First-principles data

According to PBEsol, tetragonal strontium titanate (I4/mcm, #140) has an atomic volume of 11.8 Å³ per atom. As measured, it has a volume of 11.84 Å³/atom (diffraction).
According to PBEsol, ZrCrN2 (R-3m, #166) (under 6 GPa pressure) has an atomic volume of 9.8 Å³ per atom.
According to LDA, LaPbAlZrO6 (F-43m, #216) has a theoretical lowest direct band-gap energy E_dir of 3.144 eV.
According to r2SCAN, TaNbC (P3m1, #156) ((10-10) plane strained biaxially by +1.5%) has an atomic volume of 14.2 Å³ per atom.
According to PBEsol, Mn3Al (I4/mmm, #139) ((001) plane strained biaxially by -1%) has an a-axis lattice constant of 3.714 angstrom, a cell parameter along the c axis of 6.910 angstrom, a ρ_calc of 6.681 g/cm³, a mean nearest-neighbour distance of 2.536 angstrom, a minimum first-shell distance around Al of 2.536 angstrom and a maximum distance from Al to its first-shell neighbors of 2.626 angstrom.
According to PBEsol, scandium tantalate (ScTaO4) (P-4m2, #115) (in the unit cell of YTaO4) (remark: doubtful) has an average electron effective mass of 0.67 m₀.
According to PBE, Co3NiSi8 (R-3m, #166) (under 20 GPa pressure) has a density of electronic states g(E) within roughly 0.4 eV on either side of the Fermi level of 0.241 states/eV per atom.
At the SCAN level, PbGeCSi (P3m1, #156) (under 6 GPa pressure) shows a density of electronic states g(E) within roughly 0.4 eV on either side of the Fermi level of 0.194 states/eV per atom.
At the r2SCAN level, Ba2InVO6 (P4/mmm, #123) shows a density of electronic states g(E) within roughly 0.2 eV on either side of the Fermi level of 0.079 states/eV per atom.
At the PBE+D3(BJ) level, GeSi4C7 (P-6) shows an a-axis lattice constant of 5.229 angstrom, a cell parameter along the c axis of 6.512 angstrom, a ρ_calc of 2.898 g/cm³, a mean nearest-neighbour distance of 1.674 angstrom, a minimum first-shell distance around Ge of 1.949 angstrom and a maximum distance from Ge to its first-shell neighbors of 1.949 angstrom.
According to PET-OMAD-S (machine-learned potential), HfZr2N3 (P-3m1, #164) (under uniaxial strain of -1.2% in the [11-20] direction) has an atomic volume of 11.6 Å³ per atom.
According to PBEsol+D3(BJ), ZnIn2GeO6 (P-6m2, #187) has an atomic volume of 11.8 Å³ per atom.
At the PBEsol0 level, Li2FeO3 (Cmc21) (-1% biaxial strain in the (100) plane) shows a magnetic moment per atom of 0.00 μB/atom.
According to PBE, Pb2ZrTiO6 (I4mm) (-0.8% biaxial strain in the (001) plane) has a theoretical band gap of 2.23 eV.
At the PET-MAD-S 1.6+D3(BJ) (machine-learned potential) level, Cd2STe (R3m) (+1% uniaxial strain along [1-100]) shows a strain energy of 0.413 meV per atom and a σ_uniaxial (tensile > 0) of 0.430 GPa.
According to GFN1-xTB (tight binding), SnSi2 (P3m1, #156) has a bulk modulus B_0 of 67 GPa.